DFT results

LDA gives Mg2La2Sb2O [I4/mmm] a density of states N(E) averaged over approximately EF ± 0.4 eV of 0.479 states/eV per atom. r²SCAN gives Cu4O3 [I4_1/amd] a density of states N(E) averaged over approximately EF ± 0.4 eV of 0.173 states/eV per atom, a spin polarization ratio near the Fermi energy of -7.74 % and a max. atomic spin moment ms of 0.627 μB. As measured, it has an ordered moment of 0.46 μB (for Cu, on Cu²⁺, the only magnetic site, by neutron diffraction, on a natural single crystal).